compound, space group, system, theory, V/N [Å³/atom], lab value
hcp elemental cadmium, -, uniaxial strain ∥ [11-20]: -1.5%, LDA, 20, unstrained Cd (P63/mmc): volume = 21.59 Å³/atom (diffraction)
ScCuSn, P63mc, -, optPBE-vdW, 20, -
Au2SbAsS4, P1, biaxially strained by -2% in the (010) plane, PBEsol, 24, -
Ir3In, Pm-3m, -, PET-MAD-S 1.6 (machine-learned potential), 15, -